Simulation summary

Compound	Space group	System	Method	Result	observed
Ca2GeO4	Pnma	-	DFT-r2SCAN	volume 14 Å^3/atom	volume 14.46 Å³/atom (295 K, diffraction)
AgCu4Sm	F-43m, no. 216	-	DFT-r2SCAN	r2SCAN electron-phonon resistivity at 300 K in the lowest-resistivity direction, including any SOC correction 29.19 μΩ-cm	-
ordered Cd0.2Zn0.8Te	I-4, no. 82	temperature: 300	DFT-HSE06	HSE06 lattice thermal conductivity κ_lat in the c direction at 300 K from the phonon Boltzmann equation 8.38 W/(m K)	-
YOsB2	Pnma	-	DFT-r2SCAN	volume 12 Å^3/atom	-
TeO3	R-3c	-	a photodiode's simulation (drift-diffusion, with HSE06's gap and AMSET on r2SCAN's bands)	photodiode 3 dB bandwidth 0.62 GHz; bandwidth-efficiency product (BEP) 0.39 GHz; saturation current density J_sat 172.1 A/cm²; QE (λ = 355 nm) 63 %	-
ordered Hg0.5Zn0.5Se	I-42d, no. 122	-	r2SCAN+rVV10	volume 25 Å^3/atom	-
C4Nb4Ta	I4/m, no. 87	-	r2SCAN+rVV10	mass density 9.07 g/cc; formation energy ΔEcp relative to the most competing phases 40 meV atom⁻¹; E_coh 8.05 eV atom⁻¹; N(EF) 0.34 per eV per atom	-
CaIn5O8	R-3m, no. 166	-	DFT-r2SCAN	current spin polarization P (majority minus minority) 0.00 %; minimum plasma frequency over all directions 2.96 eV; max. eigenvalue of the ωp tensor 3.18 eV; bulk resistivity times mean free path, ρ0λ 43.1 10⁻¹⁶ Ω m²; ρλ along the best axis 40.4 10⁻¹⁶ Ω m²; product of bulk resistivity and mean free path along the least favourable axis 44.5 10⁻¹⁶ Ω m²	-
Bi2Fe4O9	Pbam, no. 55	double counting: following, kelvin: 600	PBEsol+DMFT at 600 K, paramagnetic	DMFT spectral gap in the paramagnetic state 2.8 eV; maximum persistent local magnetic moment along one axis in the paramagnetic state (DMFT) 4.71 μ_B; largest instantaneous local magnetic moment along one axis from DMFT 4.74 μ_B	Bi2Fe4O9 (Pbam): band gap 2.1 eV (approximate value)
BeHo2Pd6	Fm-3m, no. 225	(111)-oriented surface	DFT-r2SCAN	E_vac − EF 4.5 eV	-
Cd2Cl7Na3	Cmc21, no. 36	(100)-oriented surface	DFT-r2SCAN	specific surface energy 0.2 J m⁻²	-
CuLi2Sb	F-43m, no. 216	-	phonons at Γ and the response to a field (r2SCAN+rVV10)	εs (AMSET input) 21.5; polar phonon effective energy ħω_eff 32 meV	-
ThP2S6	P42/m	-	BSE on r2SCAN	linear dichroism in S K-edge XAS 0.35 Mb; Bethe-Salpeter exciton binding energy Eb of the first S 1s absorption peak 1.1 eV	-
GeHgK2Se4	I-42m, no. 121	-	HSEsol	net spin moment 0.0 μB per atom	-
high-temperature O5V3	-	-	DFT-r2SCAN	mass density 4.78 g/cc; formation energy ΔEcp relative to the most competing phases -5 meV atom⁻¹; E_coh 6.20 eV atom⁻¹; N(EF) 0.44 per eV per atom	O5V3 (low-temperature phase, P2/c): density 4.72 g/cm³ (298 K, calculated from X-ray cell)
MgCoZn	Imma	-	DFT-r2SCAN	bulk modulus K 96 GPa	-